Q: What does r²SCAN give for Al<sub>3</sub>As<sub>2</sub>Sb (Cm) (+2% biaxial strain in the (001) plane) (remark: doubtful)?
A: The harmonic mean of the directional hole effective masses is 0.243 m₀.

Task: estimate the GGA-PBEsol result for Fe3Co2Ni (P4/mmm) (-2.4% biaxial strain in the (001) plane).
Answer: lattice constant a 2.780 Å, unit cell dimension c 8.580 Å, density 8.614 g/cm³, average nearest-neighbor distance ⟨d<sub>NN</sub>⟩ 2.427 Å, shortest Co–neighbor distance in the first coordination shell 2.424 Å and out-of-plane strain ε<sub>⊥</sub> for the (001) orientation 4.667 %

Task: estimate the GW (G0W0 from LDA) result for ZrO<sub>2</sub> (P4<sub>2</sub>/nmc).
Answer: theoretical energy band gap 5.7 eV
As measured, it has a band gap of 5.8 eV (tetragonal).

Task: estimate the GW (G0W0 from PBE) result for cubic BaSnO3 (Pm-3m) (started as Amm2).
Answer: theoretical minimum direct energy gap 2.510 eV
Measurements on it find a smallest direct gap of 3.1 eV (cubic perovskite, single crystal, optical transmission).

Task: estimate the MACE-MPA-0 (machine-learned potential) result for Ti<sub>3</sub>Hg (Pm-3m).
Answer: formation enthalpy 0.0 eV per atom

Task: estimate the PBE+U result for CsRb2V2F9 (P63/mmc).
Answer: largest local magnetic moment (spin contribution) 1.890 Bohr magnetons

Q: What does HSE give for ordered HgSe<sub>0.8</sub>Te<sub>0.2</sub> (Imm2) (remark: doubtful: the step to a band edge, which was taken from another method's bands, may not hold here)?
A: The theoretical energy band gap is 0.0 eV.

Task: estimate the PET-OMat-S (machine-learned potential) result for TiSi<sub>7</sub>C<sub>8</sub> (P3m1) (-3% biaxial strain in the (0001) plane).
Answer: average volume per atom 10 Å³/atom

Q: What does HSE give for AlLiPCl (P6<sub>3</sub>mc)?
A: The theoretical energy band gap is 0.0 eV.

Q: What does HSE03 give for stannite Cu2HgGeS4 (I-42m)?
A: The theoretical energy band gap is 0.9 eV.
In the lab, Cu2HgGeS4 (high-temperature orthorhombic, Pmn21) shows a band gap of 1.6 eV.

Q: What does GFN1-xTB (tight binding) give for β-Sn (+2% biaxial strain in the (001) plane)?
A: The strain energy E<sub>s</sub> is 13.67 meV/atom and the average of the two in-plane principal stresses (tension taken as positive) is 4.778 GPa.

Task: estimate the GGA-PBE result for In2GaAlP4 (P-4m2) (on the lattice of In2GaAlAs4).
Answer: electron effective mass 0.04 m₀

Q: What does GGA-PBEsol give for BiVO4 (Cmmm) (remark: without LO-TO splitting)?
A: The ω<sub>max</sub>(Γ) is 682 cm^-1.
Measurements on BiVO4 (monoclinic scheelite (clinobisvanite), C2/c) find a highest zone-centre phonon of 826 cm⁻¹ (powder, Raman spectroscopy).

Q: What does AM05 give for AgYCs<sub>2</sub>F<sub>6</sub> (Fm-3m) (+4.5% biaxial strain in the (110) plane, other dimensions held)?
A: The electron effective mass is 0.64 m₀.

Q: What does GGA-PBEsol give for Hg4SSeTe2 (Amm2)?
A: The formation enthalpy is -0.1 eV per atom.

Q: What does GGA-PBEsol give for zinc-blende ZnSe (F-43m) (-1.5% biaxial strain in the (001) plane)?
A: The frequency of the lowest Γ-point optical mode (negative values denote imaginary frequencies) is 213.4 cm^-1.

Task: estimate the GGA-PBEsol result for ZrPtSi (F-43m).
Answer: theoretical minimum direct energy gap 1.848 eV

Task: estimate the GGA-PBE result for TaHf<sub>6</sub>C<sub>7</sub> (R-3m).
Answer: theoretical energy band gap 0.0 eV

Q: What does GGA-PBEsol give for ordered Sc<sub>0.8</sub>In<sub>0.2</sub>N (R-3m) (+0.75% uniaxial strain along [11-20])?
A: The theoretical energy band gap is 0.4 eV.

Q: What does GGA-PBEsol give for a sheet of SnS2?
A: The VBM depth below vacuum is 6.8 eV.

Task: estimate the BLYP result for Sn5C3 (P-43m).
Answer: average volume per atom 23 Å³/atom

Q: What does DFT-LDA give for SnGe (I-4m2)?
A: The average volume per atom is 22 Å³/atom.

Task: estimate the r²SCAN result for epsilon-Fe2N-type W<sub>2</sub>C (-0.75% biaxial strain in the (0001) plane).
Answer: out-of-plane strain ε<sub>⊥</sub> for the (0001) orientation 0.779 %

Q: What does r²SCAN give for alpha-PbO2-type MgH<sub>2</sub> (started as Pbcn)?
A: The average volume per atom is 10 Å³/atom.
As measured, MgH2 (P42/mnm) has a volume of 10.27 Å³/atom (diffraction).

Task: estimate the PET-OMat-S (machine-learned potential) result for ordered Cd<sub>0.6</sub>Mg<sub>0.4</sub>S (R3m).
Answer: average volume per atom 25 Å³/atom

Task: estimate the LDA (VWN) result for Ni4AuCuSn2 (R-3m).
Answer: theoretical energy band gap 0.0 eV

Task: estimate the r²SCAN result for IrRu<sub>3</sub>O<sub>8</sub> (C2/m) (-1.5% biaxial strain in the (001) plane).
Answer: density of states within about 0.4 eV of the Fermi energy 0.496 states/eV per atom, strain energy E<sub>s</sub> 4.830 meV/atom and average of the two in-plane principal stresses (tension taken as positive) -4.784 GPa

Q: What does GGA-PBE give for PbZrBa<sub>2</sub>O<sub>6</sub> (P4/mmm)?
A: The theoretical minimum direct energy gap is 0.801 eV.

Task: estimate the MACE-MPA-0 (machine-learned potential) result for ordered W<sub>0.5</sub>Mo<sub>0.5</sub>N (Pmm2).
Answer: Hill-averaged shear modulus G<sub>H</sub> 210.1 GPa and Hill-averaged Young's modulus 543.6 GPa

Q: What does DFT-LDA give for RbGaCuN2 (P-4m2) (+3% uniaxial strain along [001])?
A: The density of states within about 0.2 eV of the Fermi energy is 0.799 states/eV per atom and the strain energy E<sub>s</sub> is 3.296 meV/atom.

Q: What does r²SCAN give for Ta5Al2C3 (R-3m) (at 16 GPa)?
A: The average volume per atom is 13 Å³/atom.

Task: estimate the PET-OMat-S (machine-learned potential) result for ordered Sn<sub>0.5</sub>Ge<sub>0.5</sub>Se<sub>2</sub> (P2<sub>1</sub>/c).
Answer: Hill-averaged shear modulus G<sub>H</sub> 9.21 GPa, Hill-averaged Young's modulus 25.41 GPa, Voigt-Reuss-Hill Poisson ratio ν<sub>VRH</sub> 0.380, polycrystalline P-wave velocity 3.064 km s⁻¹, polycrystalline shear wave velocity 1.347 km s⁻¹ and Debye temperature derived from elastic moduli 149.7 K